Calculated properties

TiZrN2 (space group P4/mmm), neutral O interstitial, 32-atom cell; GGA-PBEsol; density of states N(E) averaged over approximately EF ± 0.4 eV: 0.396 states/eV per atom
NiAl3 (space group Pnma), (010) surface, 7.3 Å film; GGA-PBEsol; vacuum work function: 3.74 eV
orthorhombic LaTaO4 (space group #36); GGA-PBEsol; cell volume per atom: 13.5 Å3/atom; vs lab value: volume = 13.63 Å³/atom (diffraction)
trigonal Mo4S5Se3 (space group #156), point defect Bi_{Mo} (site 1 of 4), 1 of 12 replaced; r2SCAN meta-GGA (remark: doubtful); net μ_spin per cell: 0.481 μ_B; largest local magnetic moment (spin contribution): 0.211 μ_B
orthorhombic WMoSe4 (space group #51), point defect Cl_{Se} (next to 2 Mo and 1 W), 1 of 16 replaced; r2SCAN+D3(BJ); lattice parameter a: 13.01 Å; lattice parameter b: 3.301 Å; length of lattice vector c: 5.703 Å; mean distance between the dopant and its 3 nearest neighbours: 2.525 Å; volume change per atom: -0.524 %
Ge8S2Te5Se, sheet; DFT-LDA (remark: doubtful: it includes the strain energy of another functional's geometry); enthalpy of mixing from the two-dimensional end members Ge4SSe3 and Ge4STe3 of the same structure type: 8.444 meV atom⁻¹
tetragonal PdAg3 (100) (space group #139), 8.2 Å thick; revPBE (remark: doubtful: it includes the strain energy of another functional's geometry); surface energy γ: 0.81 J/m²
Al2AsP (space group Pmc21); PBEsol0; theoretical bandgap energy: 3.01 eV
zinc-blende AlSb (110), 17.4 Å thick; r2SCAN+rVV10; ionisation energy: 5.08 eV; vs lab value: ionisation energy = 5.22 eV ((110) face)
monoclinic InGaO3 (space group C2/m), (100) surface, 6.4 Å film; HSE06@PBE; electron affinity (EA): 4.48 eV
Si-I (001), slab thickness 9.5 Å, H-passivated; HSE06@PBE; electron affinity (EA): 3.51 eV
L12 HfAl3 (space group Pm-3m); GGA-PBEsol (remark: doubtful); Fermi velocity averaged over the Fermi surface: 7.719 10⁵ m/s
orthorhombic Mn2CoNiP2 (space group #31); GGA-PBEsol; magnetization M: 0.85 Bohr magnetons per atom
orthorhombic W2MoSi6 (space group #69); GGA-PBE; polycrystalline shear modulus in the Voigt-Reuss-Hill approximation: 187.0 GPa; polycrystalline Young's modulus (Hill): 434.4 GPa
3R-WS2, sheet, 1 monolayer; LDA+SOC; ionisation energy: 5.73 eV; vs lab value: WS2 (R3m): ionisation energy = 5.74 eV (film, 1 layer)
monoclinic Hf2ZrSTe4Se (space group #8); r2SCAN+D3(BJ); average distance d_avg from Se to the 3 nearest atoms: 2.667 Å; average distance d_avg from Te to the 3 nearest atoms: 2.888 Å